Computed values

Formula	Symmetry	System	Method	Volume [Å³ per atom]	experiment
Al1 Cu1 Ni1 Ti1	F-43m	at 12 GPa	rMS-RPBEl	12.2	-
Be2 Cd1 Te6 Zn3	P3m1	-	PET-OMat-S (machine-learned potential)	28.3	-
Ge1 S4 Sr2	P21/m	-	LDA	23.7	-
MgTe	F-43m	-	PBEsol	33.4	MgTe (P63mc): volume = 33.00 Å³/atom (diffraction)